DFT results

* ZrTiO4 (zirconium titanate) in P2/c, No. 13: DFT (PBEsol) average volume per atom 12.7 Å³ per atom
* Hf1 O5 W1 in Pm, No. 6: RPBE average volume per atom 14.2 Å³ per atom
* As2 Ni6 P1 in P-6, No. 174: PW91 average volume per atom 12.3 Å³ per atom
* C1 N1 Nb2 in Imm2, No. 44: DFT (PBE) average volume per atom 11.2 Å³ per atom
* graphite (carbon) in P63/mmc, No. 194: DFT-LDA average volume per atom 8.6 Å³ per atom [lab value: volume 8.82 Å³/atom (diffraction)]
* Al1 Ga2 In1 Sb4 in Cm, No. 8: DFT (PBEsol) average volume per atom 30.2 Å³ per atom
* In4Te3S3 in P1: SevenNet-0+D3(BJ) (machine-learned potential) average volume per atom 29.5 Å³ per atom
* K3 O2 S1 in P3, No. 143: SevenNet-l3i5 (machine-learned potential) average volume per atom 23.3 Å³ per atom
* NiAl (nickel monoaluminide) in R-3m, No. 166: DFT (PBEsol) average volume per atom 11.7 Å³ per atom [lab value: NiAl (Pm-3m): volume 11.96 Å³/atom (diffraction)]
* Bi1 Cd1 Ga1 S4 in C2, No. 5: SevenNet-0 (machine-learned potential) average volume per atom 27.1 Å³ per atom
* TaNb3Si4C8 in I-4m2: PET-OMat-S (machine-learned potential) average volume per atom 12.5 Å³ per atom
* Ta4NbWCN5 in Pm: PET-OMat-S (machine-learned potential) average volume per atom 11.6 Å³ per atom
* Ir1 Ru1 in R-3m, No. 166: PET-MAD-S 1.6 (machine-learned potential) average volume per atom 13.9 Å³ per atom
* MoAl2 in Cmmm: SevenNet-l3i5 (machine-learned potential) average volume per atom 15.2 Å³ per atom
* Al1 Ga3 P4 in P-43m, No. 215: PET-MAD-S 1.6 (machine-learned potential) average volume per atom 20.3 Å³ per atom
* Cs3KSe6 in Cm: DFT (PBE) average volume per atom 38.9 Å³ per atom
* N3 Nb1 Ta2 in R32, No. 155: r2SCAN meta-GGA average volume per atom 10.8 Å³ per atom
* zinc-blende indium phosphide in F-43m, No. 216: MACE-MPA-0+D3(BJ) (machine-learned potential) average volume per atom 26.0 Å³ per atom [lab value: volume 25.03 Å³/atom (diffraction)]
* θ-Al2Cu in I4/mcm, No. 140: PET-OMat-S (machine-learned potential) average volume per atom 14.9 Å³ per atom [lab value: volume 14.96 Å³/atom (diffraction)]
* stishovite (SiO2) in P42/mnm: DFT (PBE) average volume per atom 8.0 Å³ per atom [lab value: volume 7.75 Å³/atom (diffraction)]
* Hf1 O3 Zn1 in R3c, No. 161: SevenNet-l3i5 (machine-learned potential) average volume per atom 11.9 Å³ per atom
* FeB-type TiSi in Pnma: MACE-MPA-0 (machine-learned potential) average volume per atom 14.7 Å³ per atom
* C1 Ge1 Si1 Sn1 in Cm, No. 8: DFT (PBE) average volume per atom 19.0 Å³ per atom
* Cd1 I4 Mg1 in P21/m, No. 11: PET-MAD-S 1.6+D3(BJ) (machine-learned potential) average volume per atom 40.2 Å³ per atom
* NaI (sodium iodide) in F-43m, No. 216: RPBE average volume per atom 48.8 Å³ per atom [lab value: NaI (Fm-3m): volume 33.90 Å³/atom (diffraction)]
* Pd1 Sn1 in Pnma, No. 62: r2SCAN meta-GGA average volume per atom 19.5 Å³ per atom [lab value: volume 18.74 Å³/atom (diffraction)]
* AlTaO4 (aluminum tantalate) in Pbcn, No. 60: DFT (PBE) average volume per atom 10.2 Å³ per atom [lab value: volume 10.06 Å³/atom (diffraction)]
* Al3 N4 Sc1 in Pm-3m, No. 221: DFT (PBE) average volume per atom 9.4 Å³ per atom
* PdTeSe in P3m1: DFT (PBEsol) average volume per atom 21.3 Å³ per atom
* CoSnO3 (cobalt metastannate) in R-3, No. 148: rigid-ion Morse (force field) average volume per atom 11.5 Å³ per atom
* In2 P1 Sb1 in P-4m2, No. 115: SevenNet-l3i5 (machine-learned potential) average volume per atom 31.4 Å³ per atom
* YNbO4 (yttrium niobate) in P21/c, No. 14: DFT (PBE) average volume per atom 13.3 Å³ per atom [lab value: YNbO4 (C2/c): volume 12.36 Å³/atom (diffraction)]